First-principles data

In experiments on unstrained LiH4PCO3 (P21/c), the volume is 9.95 Å³/atom (85 K, diffraction). According to HSE06+D3(BJ), monoclinic LiH4PCO3 (No. 14) (uniaxial strain ∥ [010]: +2.4%) has a V/N of 9.7 Å³/atom.
According to LDA+U, orthorhombic Ba3Ti2O7 (No. 44) has a theoretical minimum direct band gap of 2.607 eV.
According to HSE06+D3, InGa7Te3Se5 (P3m1) (+1.5% biaxial strain in the (0001) plane) has a cell parameter a of 3.966 Å, a c lattice constant of 33.27 Å, a density of 5.058 g cm⁻³, a mean NN distance of 2.531 Å, a shortest bond length from Se to its first coordination sphere of 2.521 Å and a longest Se–neighbour distance in the first coordination sphere of 2.527 Å.
According to r²SCAN+D3(BJ), C10H9NO2 (P21) (at 2 GPa) (remark: without LO-TO splitting) has an ω_max(Γ) of 3231 cm-1.
At the SevenNet-0 (machine-learned potential) level, orthorhombic Pd4NiAuSn2 (No. 47) shows a lowest zone-center optical phonon frequency (negative if imaginary) of 45.65 cm-1.
At the G0W0+BSE level, tetragonal mercurous iodide (No. 139) (under 0.5 GPa pressure) shows a 589 nm refractive index with excitonic contributions included of 3.305.
According to PET-OMAD-S (machine-learned potential), triclinic Sn3Ge3SeS3Te2 (No. 1) (P1 ordered phase, 50% dissimilar pairs) has a θD^el of 208.1 K.
At the MS1 level, orthorhombic Sn6AlGaN2 (No. 38) (remark: doubtful) shows an average DOS within approximately ±0.2 eV of the Fermi level of 0.373 states/eV per atom.
According to optPBE-vdW, monoclinic Sr2Ag2TiSe5 (No. 12) has an average DOS within approximately ±0.2 eV of the Fermi level of 0.111 states/eV per atom.
According to HSE06+D3(BJ), triclinic C26H26Br2N2S3 (No. 2) has a theoretical minimum direct band gap of 1.550 eV.
At the HSEsol level, rhombohedral LiFeHfSnO6 (No. 146) (keeping the LiFeHfTiO6 lattice) shows a total magnetic moment per atom of 0.50 μ_B/atom.
At the AM05 level, rhombohedral perovskite LaCuO3 (+0.5% isotropic strain within the (0001) plane) shows an average DOS within approximately ±0.2 eV of the Fermi level of 0.286 states/eV per atom.
According to DFT (LDA), cubic NiAl2 (No. 225) (keeping the PdAl2 lattice) (remark: doubtful: differences from other cells or methods may come from unequal k-meshes, smearings or other settings) has a Voigt–Reuss–Hill shear modulus of 43.65 GPa, a Young's modulus E in the Hill approximation of 107.3 GPa, an elastic tensor component C11 of 124.7 GPa, an elastic tensor component C12 of 36.51 GPa and an elastic tensor component C44 of 43.34 GPa.
As measured, unstrained CuFeS2 (chalcopyrite, I-42d) has an ordered moment of 3.9 μB (for Fe). According to optB88-vdW, CuFeS2 (I-4) (+4.5% uniaxial strain along [001]) has an average DOS within approximately ±0.2 eV of the Fermi level of 0.306 states/eV per atom and a largest local magnetic moment (spin contribution) of 2.782 μ_B.
According to DFT (r2SCAN), tetragonal Sc4ZrFe5 (No. 123) (under 2 GPa pressure) has a spin polarisation of the electronic states near the Fermi level of -57.74 % and a largest local magnetic moment (spin contribution) of 2.573 μ_B.
At the DFT-PBEsol level, tetragonal Ti4CoPd (No. 123) shows a total magnetic moment per atom of 0.06 μ_B/atom.
At the PET-MAD-S 1.6 (machine-learned potential) level, TaNbGaC (Pm) shows an E_form of -0.61 eV per atom.
At the DFT (LDA) level, monoclinic ZrMo2SnSe8 (No. 10) (under 1 GPa pressure) shows an average DOS within approximately ±0.4 eV of the Fermi level of 0.470 states/eV per atom.
According to evGW0@r²SCAN, monoclinic AgCNS (No. 15) (+3% [100] uniaxial strain, lateral dimensions fixed) has a theoretical minimum direct band gap of 4.202 eV.
At the DFT (r2SCAN) level, Mg5S4Te (I-4) shows a cell parameter a of 9.167 Å, a c lattice constant of 5.818 Å, a density of 2.563 g cm⁻³ and a mean NN distance of 2.483 Å.
According to DFT-PBEsol, monoclinic Au2InBi2 (No. 11) (under biaxial strain of +1.6% in the (100) plane, other dimensions fixed) has a mean NN distance of 2.847 Å, a shortest bond length from Au to its first coordination sphere of 2.799 Å and a longest Au–neighbour distance in the first coordination sphere of 3.357 Å.
According to hybrid DFT (HSE06), monoclinic RbAuTeSe2 (No. 15) has a theoretical minimum direct band gap of 1.589 eV and a harmonic average of the effective mass of holes over crystal directions of 0.539 m_e.
According to DFT (LDA), trigonal ZrSn4S4Se6 (No. 156) has an E_form of -0.62 eV per atom.
At the r²SCAN+rVV10 level, hexagonal krypton (No. 194) shows a median of the energy distribution of optical transitions of 13.46 eV.
At the DD-r²SCANH level, rhombohedral CdSnCl6 (No. 148) shows a theoretical minimum direct band gap of 4.362 eV.
At the rVV10 level, monoclinic AsSF (No. 4) shows a density of 3.581 g cm⁻³, a mean NN distance of 1.992 Å, a cell parameter a of 4.197 Å, a b-axis length of 5.439 Å, a c lattice constant of 5.462 Å and an angle between the a and c axes of the conventional cell of 110.4 deg.
According to PET-OMat-S (machine-learned potential), monoclinic NaLa2TlSe4 (No. 10) has a lowest zone-center optical phonon frequency (negative if imaginary) of 41.82 cm-1.
At the DFT-PBEsol level, monoclinic cobalt digermanide (No. 12) shows a θD^el of 391.5 K.
According to SCAN+rVV10, cubic Cr3Pd (No. 223) has an E_form of 0.42 eV per atom.
According to DFT (r2SCAN), orthorhombic Mo3PtB4 (No. 47) (+1.5% [100] uniaxial strain, lateral dimensions fixed) has an average DOS within approximately ±0.2 eV of the Fermi level of 0.462 states/eV per atom, a strain energy of 3.235 meV per atom and a uniaxial stress (tension positive) of 6.752 GPa.
At the MACE-MPA-0 (machine-learned potential) level, hexagonal Fe3Ir (No. 194) (remark: without LO-TO splitting) shows an ω_max(Γ) of 175 cm-1.
According to r²SCAN+rVV10, trigonal ScAl3S4F4 (No. 156) (keeping the Al3GaS4F4 lattice) (remark: doubtful) has an electron effective mass m* of 1.03 m_e.